First-principles data

Sb2Se3 in Pnma, sheet, 2 layers by PBE+D4 => ionization energy 4.96 eV; vs measured: Sb2Se3 (orthorhombic, Pbnm setting, Pnma): ionisation energy 5.13 eV ((100) face, XPS valence band edge and secondary electron cut-off)
HfSn3S8 in P-3m1, sheet, 3 layers by r2SCAN+rVV10 => cleavage energy 0.29 J/m²